Calculated properties

Crystal, Space group, Case, Method, Result, experiment
MoIr2Co, Cmcm, -, r2SCAN meta-GGA, lattice parameter a 5.411 Å; lattice parameter b 9.309 Å; cell parameter along the c axis 4.282 Å; ρ_calc 16.61 g/cc; mean nearest-neighbor separation 2.618 Å; shortest Co–neighbor distance in the first coordination shell 2.618 Å, -
Ca6W2N6O, R-3, at 6 GPa, r2SCAN meta-GGA, lattice parameter a 7.255 Å; cell parameter along the c axis 15.13 Å; ρ_calc 5.115 g/cc; mean nearest-neighbor separation 2.088 Å; shortest W–neighbor distance in the first coordination shell 1.843 Å; maximum distance from W to its first-shell neighbors 1.843 Å, -
CaTcF6, R-3, -, DFT (PBEsol), lattice parameter a 5.882 Å; cell parameter along the c axis 14.41 Å; ρ_calc 2.908 g/cc; mean nearest-neighbor separation 1.965 Å; shortest Tc–neighbor distance in the first coordination shell 1.926 Å; maximum distance from Tc to its first-shell neighbors 1.926 Å, -
Fe6C3N2, R-3m, -, r2SCAN meta-GGA, lattice parameter a 3.164 Å; cell parameter along the c axis 34.47 Å; ρ_calc 6.655 g/cc; mean nearest-neighbor separation 1.828 Å; shortest C–neighbor distance in the first coordination shell 1.828 Å; maximum distance from C to its first-shell neighbors 1.999 Å, -
CaZn2O3, Immm, -, HSE06 hybrid DFT, lattice parameter a 3.168 Å; lattice parameter b 4.253 Å; cell parameter along the c axis 10.31 Å; ρ_calc 5.233 g/cc; mean nearest-neighbor separation 2.064 Å; shortest O–neighbor distance in the first coordination shell 1.935 Å, -
CdHgZn3Te5, R3m, -, r2SCAN meta-GGA, lattice parameter a 4.443 Å; cell parameter along the c axis 54.85 Å; ρ_calc 6.094 g/cc; mean nearest-neighbor separation 2.698 Å, -
Sc4ZrO, C2/c, "ε_[100] = +1.5%, uniaxial", r2SCAN meta-GGA, lattice parameter a 14.55 Å; lattice parameter b 5.675 Å; cell parameter along the c axis 6.061 Å; ρ_calc 3.952 g/cc; mean nearest-neighbor separation 2.398 Å; shortest Sc–neighbor distance in the first coordination shell 2.222 Å, -
Nb3W2Mo4, P-3m1, -, r2SCAN meta-GGA, lattice parameter a 4.512 Å; cell parameter along the c axis 8.346 Å; ρ_calc 11.62 g/cc; mean nearest-neighbor separation 2.745 Å, -
fcc Ar, Fm-3m, -, HSE06+D3, lattice parameter a 5.566 Å; ρ_calc 1.539 g/cc; mean nearest-neighbor separation 3.936 Å, "a = 5.31 Å (fcc, lower-temperature entry of two), density 1.66 g/cm³ (solid, solid state)"
TiNbPd8, P4/m, at 2 gigapascals, r2SCAN meta-GGA, lattice parameter a 6.240 Å; cell parameter along the c axis 3.835 Å; ρ_calc 11.03 g/cc; mean nearest-neighbor separation 2.737 Å; shortest Ti–neighbor distance in the first coordination shell 2.730 Å; maximum distance from Ti to its first-shell neighbors 2.798 Å, -
Sc4AuAg2Cd, R-3m, -, r2SCAN meta-GGA, lattice parameter a 4.855 Å; cell parameter along the c axis 23.77 Å; ρ_calc 7.238 g/cc; mean nearest-neighbor separation 2.903 Å; shortest Cd–neighbor distance in the first coordination shell 3.016 Å; maximum distance from Cd to its first-shell neighbors 3.341 Å, -
TiW2NiSi4, Pm, "ε_[010] = +1.2%, uniaxial", r2SCAN meta-GGA, lattice parameter a 4.772 Å; lattice parameter b 4.063 Å; cell parameter along the c axis 5.737 Å; ρ_calc 8.906 g/cc; mean nearest-neighbor separation 2.399 Å; shortest Ti–neighbor distance in the first coordination shell 2.539 Å, -
Cd3SbBr3, Pm-3m, -1.2% (111) biaxial strain, r2SCAN meta-GGA, lattice parameter a 5.822 Å; ρ_calc 5.881 g/cc; mean nearest-neighbor separation 2.911 Å; shortest Cd–neighbor distance in the first coordination shell 2.911 Å; maximum distance from Cd to its first-shell neighbors 2.911 Å; out-of-plane strain normal to (111) 1.286 %, -
La3Ni2Sn7, Cmmm, -0.8% uniaxial strain along [010], r2SCAN meta-GGA, lattice parameter a 4.630 Å; lattice parameter b 27.55 Å; cell parameter along the c axis 4.645 Å; ρ_calc 7.649 g/cc; mean nearest-neighbor separation 2.794 Å; shortest La–neighbor distance in the first coordination shell 3.279 Å, -
Zn2InAl3O8, Cm, -, r2SCAN meta-GGA, lattice parameter a 17.05 Å; lattice parameter b 3.142 Å; cell parameter along the c axis 5.488 Å; ρ_calc 5.166 g/cc; mean nearest-neighbor separation 1.908 Å; conventional unit cell angle β 96.51 degrees, -
elpasolite caesium silver antimony chloride, -, -, DFT (PBEsol), lattice parameter a 10.57 Å; ρ_calc 3.988 g/cc; mean nearest-neighbor separation 2.859 Å, a = 10.713 Å (powder X-ray diffraction)